According to GGA-PBE, InAlO3 (C2/m) (at 4 GPa) has a longest center-to-vertex distance in the Al coordination polyhedron of 1.805 Å and a (V − V0)/V0 of -2.676 %.
According to HSE06@PBE, RbAgO (I4/mmm) (started as I-4) has a calculated energy band gap of 2.98 eV.
According to GFN1-xTB (tight binding), W₃SnS₅Se₃ (P3m1) (uniaxially strained by -4.5% along [112̄0]) (remark: doubtful: it relaxed to a cell whose proportions differ from the given one's by over 8%) has a volume per atom of 17.4 Å^3/atom.
At the SevenNet-0 (machine-learned potential) level, a two-dimensional (2D) nanosheet of cadmium(II) chloride (in-plane strain: +1.6%, biaxial) shows a strain energy of 2.525 meV per atom and an avg. in-plane σ2D (tension > 0) of 0.551 N/m.
At the GGA-PBEsol level, Li₄Fe₃CoO₈ (R3̄m) (uniaxially strained by -1% along [0001]) shows a volume per atom of 8.6 Å^3/atom.
At the r²SCAN level, pyrochlore cadmium osmate (uniaxially strained by -1% along [111]) shows an electronic DOS in a window of about ±0.4 eV centered on the Fermi energy of 0.544 states/eV per atom, a strain energy of 1.038 meV per atom and a tension-positive uniaxial stress of -2.571 GPa.
According to DFT-LDA, Cs₂Al₂SO₃ (R3̄m) has a volume per atom of 19.6 Å^3/atom.
According to r²SCAN, a two-dimensional (2D) nanosheet of WMoReS₆ (uniaxially strained in-plane by +2.4%, normal to a shortest lattice vector, remaining dimensions unchanged) has an electron work function of 4.49 eV.
According to GGA-PBEsol, a two-dimensional (2D) nanosheet of stannous oxide (in-plane strain: -2%, biaxial) has a lowest optical phonon frequency at Γ (imaginary shown as negative) of 110.4 cm⁻¹.
According to GGA-PBE, YLaAl₂O₆ (P3̄m1) has a me* of 0.40 m_0.
At the GGA-PBEsol level, Ba₂CaWS₆ (I4/m) (biaxial ε∥ = -2%, (001) plane) shows a unit-cell edge length a of 6.741 Å, a c-axis lattice parameter of 10.40 Å, a D_calc of 4.858 g/cm3, an average nearest-neighbour interatomic distance of 2.539 Å, a shortest S–neighbor distance in the first coordination shell of 2.337 Å and a longest center-to-vertex distance in the S coordination polyhedron of 2.431 Å.
According to GGA-PBE, Li₂TaSbO₆ (R3̄) has a C13 of 99.51 GPa, a C33 of 274.4 GPa, a C44 of 119.3 GPa, a Poisson's ratio (Voigt–Reuss–Hill average) of 0.217, a polycrystalline longitudinal elastic wave velocity vl of 6.689 km/s and an aggregate shear-wave velocity VS of 4.019 km/s.
When Ge (Fd-3m) is measured, the volume is 22.63 Å³/atom (298 K, diffraction). At the GGA-PBE level, simple cubic germanium shows a volume per atom of 20.3 Å^3/atom.
At the GGA-PBE level, WRe₂ (Fmmm) (remark: doubtful) shows a mean magnitude of the group velocity on the Fermi surface of 6.495 10⁵ m/s.
According to GGA-PBEsol, MgCd₂ZnS₄ (P3m1) (uniaxially strained by -2.4% along [112̄0]) (remark: without LO-TO splitting) has a highest optical phonon frequency at Γ of 377 cm⁻¹.
According to r²SCAN, GeSiO₄ (P4̄2₁m) (under 2.5 GPa) has a direction-averaged hole mass mh (harmonic mean) of 1.270 m_0.
According to GGA-PBE, BaNiP (P2₁3) has a highest spin moment of any atom of 0.000 μB.
According to MACE-MPA-0 (machine-learned potential), cesium germanium trichloride (R3m) has a C44 of 8.28 GPa, a Poisson's ratio (Voigt–Reuss–Hill average) of 0.236, a polycrystalline longitudinal elastic wave velocity vl of 2.435 km/s, an aggregate shear-wave velocity VS of 1.431 km/s and an elastic Debye temperature θD of 144.4 K.
At the WC level, L12 TaIr₃ (biaxial ε∥ = +2.25%, (001) plane) shows an electronic DOS in a window of about ±0.2 eV centered on the Fermi energy of 0.399 states/eV per atom and a mean magnitude of the group velocity on the Fermi surface of 5.806 10⁵ m/s.
According to rSCAN, MgZnGe2O6 (R3) (at 6 GPa) has a volume per atom of 9.5 Å^3/atom.
At the GGA-PBE level, CdZnS₂ (P4̄m2) (+1% biaxial strain in (110), no Poisson relaxation) shows a calculated minimum direct band gap of 1.283 eV.
According to PET-OMat-S (machine-learned potential), PdTeSe (C2/m) (uniaxially strained by -1.5% along [010]) has a strain energy of 1.298 meV per atom and a tension-positive uniaxial stress of -1.139 GPa.
At the GGA-PBEsol level, InGaAlAs3 (P1) shows a volume per atom of 24.5 Å^3/atom.
At the r²SCAN level, Co₂CuAl₂ (I4/mmm) shows a magnetic moment of 0.54 Bohr magnetons per atom.
According to GGA-PBEsol, CdHgS₂ (P4̄m2) (uniaxially strained by -1% along [110]) has a strain energy of 0.217 meV per atom and a tension-positive uniaxial stress of -0.250 GPa.
Experiment gives unstrained SnO2 (rutile, P42/mnm) a band gap of 3.5 eV. At the GGA-PBEsol level, stannic oxide (P4₂/mnm) (with the lattice vectors of VO₂) shows a calculated minimum direct band gap of 3.738 eV.
According to r²SCAN, CdZn₂O₃ (P6₃mc) (uniaxial strain ∥ [0001]: +2.4%, transverse dimensions constant) has a strain energy of 5.114 meV per atom and a tension-positive uniaxial stress of 5.160 GPa.
At the GGA-PBEsol level, Cd₃ZnS₂Se₂ (Pm) (biaxial ε∥ = +2.4%, (001) plane) shows a volume per atom of 25.7 Å^3/atom.
According to LAK, a two-dimensional (2D) nanosheet of Sb₄S₃Te₃ (in-plane strain: +1%, biaxial) (remark: doubtful) has an E_vac − E_VBM of 6.11 eV.
At the GGA-PBEsol level, ZrNbSi₂ (Pmc2₁) shows a D_calc of 6.176 g/cm3, an average nearest-neighbour interatomic distance of 2.535 Å, a unit-cell edge length a of 3.738 Å, a lattice parameter b of 5.149 Å, a c-axis lattice parameter of 6.714 Å and a Nb-site bond length averaged over the 7 nearest neighbours of 2.700 Å.
In the lab, unstrained BaTiO3 (tetragonal, P4mm) shows a band gap of 3.2 eV (approximate). At the GW (G0W0 from LDA) level, rhombohedral BTO (biaxial ε∥ = +4.5%, (0001) plane) shows a calculated energy band gap of 4.32 eV.
According to BKS (force field), rutile-type silicon dioxide has a ΔE (vs. P1 phase) of -271.2 meV per atom.